Simulation summary

The (001) face of Mo<sub>5</sub>WNb<sub>6</sub> (space group No. 71) (20.3 Å film) was studied in PET-MAD-S 1.6 (machine-learned potential), where its surface energy equals 2.58 J/m2.
Within DFT (r2SCAN), Cu substituting for Ni in SrVNiAs2 (space group I-4m2) (1 in 5) is found to have a lattice constant a of 3.976 Å, a lattice constant c of 12.61 Å, a mean distance from the doped site to its 4 nearest neighbours of 2.471 Å and a change in volume per atom of 0.900 %.
Mg substituting for Sr in SrPtPd2As (space group C2/m) (1 in 6) was studied in r2SCAN+SOC, where its density of states within about 0.4 eV of the Fermi level equals 0.433 states/eV per atom.
Within DFT (r2SCAN), cadmium incorporated on the scandium sublattice in ScY<sub>2</sub>N<sub>3</sub> (space group No. 36) (25% Cd) (remark: doubtful: the moment doesn't fit the electron count, so bands are partly filled on this k-mesh) is found to have a net spin moment of the cell of 0.708 μB and a largest spin moment on one atom of 0.184 μB.
Si<sub>4</sub>C (space group No. 12) was studied in WC, where its density of states within about 0.4 eV of the Fermi level equals 0.146 states/eV per atom.
A (10-10) film of MgCd3Zn2S6 (about 12 Å thick ({11-20} on the underlying hexagonal axes)) was studied in hybrid DFT (HSE06), where its electron affinity equals 3.59 eV.
Within hybrid DFT (HSE06), PbWO<sub>4</sub> (space group No. 198) is found to have a calculated widest gap near the Fermi level of 5.702 eV and a calculated gap between filled and empty levels of 5.702 eV. When PbWO4 (I41/a) is measured, the optical gap is 4.3 eV (exciton peak from polarized reflectivity).
The (11-20) surface of SrCoGe2 (space group R-3m) (8.0 Å film) was studied in DFT (PBEsol), where its surface energy equals 1.04 J/m2.
Scandium incorporated on the nickel sublattice in infinite-layer NiLaO<sub>2</sub> (1 in 8) was studied in DFT (r2SCAN), where its lattice constant a equals 3.982 Å, its lattice constant c equals 3.384 Å, its mean distance from the doped site to its 4 nearest neighbours equals 2.016 Å and its change in volume per atom equals 2.065 %.
Within hybrid DFT (HSE06), hafnium incorporated on the tungsten sublattice in tetragonal barium tungstate (1 in 8) is found to have a calculated widest gap near the Fermi level of 4.341 eV, a calculated gap between filled and empty levels of 0.000 eV, a net spin moment of the cell of 2 μB and a largest spin moment on one atom of 0.461 μB.
Within hybrid DFT (HSE06), Sn<sub>3</sub>AgAu<sub>3</sub> (space group No. 148) is found to have an energy of formation of -0.05 eV/atom.
Within DFT-LDA, BiIn<sub>2</sub>Sb<sub>3</sub> (space group No. 187) is found to have an energy of formation of 0.10 eV/atom.
Within DFT (r2SCAN), a neutral tantalum-on-copper antisite in CuIr<sub>2</sub>Ta (space group No. 139) (32-atom cell) is found to have a density of states within about 0.4 eV of the Fermi level of 0.428 states/eV per atom.
Within Hartree-Fock, In substituting for Al in Ca2AlGeP (space group P-1) (1 in 6) is found to have a calculated widest gap near the Fermi level of 5.044 eV and a calculated gap between filled and empty levels of 5.044 eV.
Within DFT (r2SCAN), a neutral lanthanum-on-iridium antisite in IrLaSr (space group No. 156) (27-atom cell) is found to have a mean outward shift of the defect site's first shell of neighbours of 0.529 Å and a largest shift of a host atom of 1.191 Å.
The (110) surface of MgAg2Cu (space group Fm-3m) (4.4 Å film) was studied in DFT (PBEsol) (remark: doubtful), where its density of states within about 0.2 eV of the Fermi level equals 0.419 states/eV per atom.
Within DFT (r2SCAN), Cu<sub>3</sub>AgRu<sub>2</sub> (space group No. 38) is found to have an elastic Debye temperature of 282.3 K.
The (110) face of SiSn (space group No. 199) (10.1 Å film, hydrogen-capped) was studied in DFT (r2SCAN), where its electron affinity equals 4.23 eV.
The (010) face of CoLaC<sub>2</sub> (space group No. 9) (13.5 Å film) was studied in WC (remark: doubtful: it includes the strain energy of another functional's geometry), where its surface energy equals 1.37 J/m2.
Magnesium incorporated on the calcium sublattice in CuPdCa<sub>2</sub>P<sub>2</sub> (space group No. 187) (1 in 18) was studied in DFT (PBEsol) (remark: doubtful), where its substitution energy equals 1.61 eV.
The (11-20) face of ZnPdSr<sub>2</sub> (space group No. 160) (4.4 Å film) was studied in hybrid DFT (HSE06), where its work function equals 2.60 eV.
Within DFT (PBEsol), a neutral In vacancy (site 6 of 7) in In7P4As2Sb (space group Cm) (42-atom cell, from the pure elements) is found to have a defect formation energy of 3.78 eV.
Within r2SCAN+SOC, silver incorporated on the zinc sublattice in ZnCuY<sub>2</sub>As<sub>2</sub>O<sub>2</sub> (space group No. 115) (1 in 4) is found to have a density of states within about 0.4 eV of the Fermi level of 0.237 states/eV per atom.
Within SevenNet-l3i5 (machine-learned potential), chlorine incorporated on the sulfur sublattice (site 1 of 3) in SnPb<sub>5</sub>S<sub>3</sub>Se<sub>3</sub> (space group No. 25) (1 in 12) is found to have a substitution energy of -0.64 eV.